First-principles data

compound & symmetry & system & theory & result & lab value \\
\hline
C & Fd-3m & - & PET-OMat-S+D3(BJ) (machine-learned potential) & volume 6 Å³ per atom & volume = 5.67 Å³/atom (diffraction) \\
Ni$_{8}$PdPt & P4/m & - & EAM (force field) & shear modulus (Hill average) 69.87 GPa; Young's modulus (Hill average) 186.6 GPa; highest zone-centre vibration of the computed cell 293.6 cm⁻¹; energy of mixing from PtNi4 and PdNi4 in the I4/m structure 4.667 meV/atom; Poisson's ratio (Hill average) 0.336; longitudinal speed of sound in a polycrystal 5.042 km/s & - \\
HgSn3Te3Se & Amm2 & - & DFT (PBEsol) & lowest optical phonon at the zone centre (negative if imaginary) 26.78 cm⁻¹ & - \\
GaMnSi & I4/mmm & +2% biaxial (001) strain at constant perpendicular cell length & r2SCAN meta-GGA & mean distance to the nearest neighbour 2.435 Å; shortest distance from Si to its first shell of neighbours 2.372 Å; longest distance from Si to its first shell of neighbours 3.000 Å & - \\